Calculated properties

Bi(BF4)F2 [P21] | r2SCAN+rVV10 | computed least direct gap 5.85 eV
V2O5 [Pmmn] | PBE0 | computed least direct gap 4.83 eV | density 3.13 g/cm³ [experiment: smallest direct gap = 2.3 eV (powder, diffuse reflectance), density = 3.36 g/cm³ (shcherbinaite, synthetic)]
KLiMg3O4 [Cm] | HSE06 | computed least direct gap 5.09 eV
ilmenite-type TiSnO3 | HSE06 | computed least direct gap 2.48 eV
SrHgCl4 [I-42m] | HSE06 | computed least direct gap 3.71 eV
GeSe [R-3m] | r2SCAN+rVV10 | computed least direct gap 0.28 eV [experiment: GeSe (Pnma): smallest direct gap = 1.15 eV (single crystal, room-temperature absorption)]
CuAuI2 [C2/m] | HSE06 | computed least direct gap 3.13 eV
LuP3O9 [C2221] | r2SCAN | computed least direct gap 6.33 eV